- Eu3Bi2 (space group R-3c, rhombohedral): HSE06 (remark: doubtful: it includes the strain energy of another functional's geometry) formation energy -0.94 eV per atom
- CdZn4O5 (space group Immm, orthorhombic): r2SCAN formation energy -1.46 eV per atom
- Pt2Ge3 (space group P-3m1): SevenNet-0 (machine-learned potential) formation energy -0.33 eV per atom
- Cs2PdF3I (space group Amm2, orthorhombic): r2SCAN formation energy -2.13 eV per atom
- α-TeVO4 (space group P21/c, monoclinic), +1% biaxial strain in the (100) plane: PBEsol volume 12.4 Å³/atom; vs observed: unstrained TeVO4 (P21/c): volume = 12.78 Å³/atom (diffraction)
- Ru2Pd3Pt3 (space group C222, orthorhombic): HISS volume 14.4 Å³/atom
- Ti3Co3GeSi2 (space group P-6, hexagonal), +3% uniaxial strain along [0001]: LDA density of electronic states g(E) within roughly 0.2 eV on either side of the Fermi level 0.698 states/eV per atom
- Ru8Co (space group I4/mmm, tetragonal), on the lattice of Fe8Co: GAM magnetic moment 0.49 Bohr magnetons per atom